Computed values

We ran DFT-PBE on C in Fd-3m (-1% biaxial strain in the (001) plane) and found that its reciprocal of the direction-averaged inverse hole effective mass is 0.341 m₀, its strain energy E$_s$ is 4.313 meV/atom and its average of the two in-plane principal stresses (tension taken as positive) is -11.90 GPa. Measurements on unstrained C (diamond, Fd-3m) find a hole mass of 0.75 m_e (298 K).
When α-sodium trioxovanadate(V) (+1% (100) biaxial strain, out-of-plane dimension fixed) is calculated with DFT-PBEsol, the calculated band gap E$_g$ is 3.20 eV. When unstrained NaVO3 (C2/c) is measured, the band gap is 3.1 eV (powder, 295 K, diffuse reflectance).
When Rh2O3 in R-3c (+0.8% biaxial strain in the (0001) plane) is calculated with DFT-r2SCAN, the lowest zone-center optical phonon frequency (negative if imaginary) is 199.8 cm-1.
When TiMo2C3 in P-6m2 is calculated with DFT-PBEsol, the mean density of states in a window of roughly ±0.4 eV centred on E$_F$ is 0.455 states/eV per atom.
We ran DFT-PBEsol on ordered Sn$_{0.5}$Ge$_{0.5}$Se$_{0.5}$S$_{1.5}$ in P1 (uniaxial strain ε = -1% along [001]) and found that its calculated band gap E$_g$ is 1.71 eV.
We ran DFT-PBE on Cs$_2$Ga$_2$SO$_3$ in R$\bar{3}$m and found that its formation energy from the elements is -1.49 eV per atom.
We ran DFT-r2SCAN on ordered AlP$_{0.25}$As$_{0.25}$Sb$_{0.5}$ in R3m and found that its calculated band gap E$_g$ is 0.85 eV.
When AuGaSeTe in I2$_1$2$_1$2$_1$ is calculated with DFT-PBEsol (remark: without LO-TO splitting), the highest phonon wavenumber at q = 0 (without LO–TO splitting) is 213 cm-1.
We ran MACE-MPA-0 (machine-learned potential) on BaSr2Hf3O9 in P4/mmm and found that its C$_{44}$ is 85.12 GPa, its ν$_{VRH}$ is 0.249, its longitudinal sound speed in the polycrystalline material is 6.199 km s⁻¹, its polycrystalline transverse sound velocity is 3.586 km s⁻¹ and its θ$_D$ from the mean sound velocity is 486.9 K.
When a free-standing 2D crystal of SnSSe (biaxial in-plane strain ε = +1.6%) is calculated with DFT-PBEsol (remark: doubtful), the electron affinity is 5.47 eV.
When zirconium mononitride in P6$_3$/mmc is calculated with DFT-PBEsol (remark: doubtful), the average v$_F$ is 4.666 10⁵ m/s.
When CoSnH$_3$ in Cmcm (uniaxial strain ε = -1.5% along [001]) is calculated with DFT (LDA), the mean density of states in a window of roughly ±0.2 eV centred on E$_F$ is 0.330 states/eV per atom, the strain energy E$_s$ is 0.657 meV/atom and the σ$_{uniaxial}$ (tensile > 0) is -1.514 GPa.